perovskite LuGaO3 (Pnma), (100) surface, 11.0 Å film by DFT-HSE06 => calculated minimum direct band gap 4.179 eV
CaNiIn2 (Cmcm), (001) surface, 7.5 Å film by DFT-PBEsol => workfunction 3.94 eV
CoPt3 (Pm-3m) by r²SCAN+rVV10 => DOS near E_F (about ±0.4 eV) 0.791 states/eV per atom, spin polarization near the Fermi level -18.24 %, maximum atom-resolved spin moment 2.273 μ_B; vs experiment: ordered moment 1.64 μB (for Co, polarized neutron diffraction)
HfSSe, atomically thin sheet by DFT-PBEsol => m_h* (harmonic average over directions) 0.196 m₀
K₂NaBi(101̄0) slab (No. 194), d_slab = 4.9 Å by HISS => calculated minimum direct band gap 0.662 eV
CsRbPdSe₂ (No. 12) by r²SCAN+SOC => E_form -1.05 eV atom⁻¹
SbAs₃Te₃ (No. 8) by PET-OMAD-S (machine-learned potential) (remark: doubtful: it includes the strain energy of another functional's geometry) => mixing energy relative to Sb₄Te₃ and As₄Te₃ in the R3̄m structure 2.856 meV atom⁻¹
In₃GaSe₂S₂ (No. 156), Al_In (site 4 of 6), 1-in-18 replacement by HSE06+D3(BJ) (remark: doubtful: it includes the strain energy of another functional's geometry) => substitutional energy -0.70 eV
Sn₂PtSe₆ (No. 162) by r²SCAN+rVV10+SOC => electron band mass 0.51 m₀
Ca₂ZrPt₃Ge₄ (No. 115), V_Pt× (8-fold site), 30-atom supercell, referenced to the pure elements by PET-OMat-S (machine-learned potential) => formation enthalpy 2.57 eV
TaNb₃O₁₀ (No. 1), V_O× (site 10 of 10), 28-atom supercell, referenced to the pure elements by DFT-r2SCAN => formation enthalpy 5.66 eV
La₃Pt₂Ge₄ (No. 12) by DFT (LDA) => DOS near E_F (about ±0.4 eV) 0.556 states/eV per atom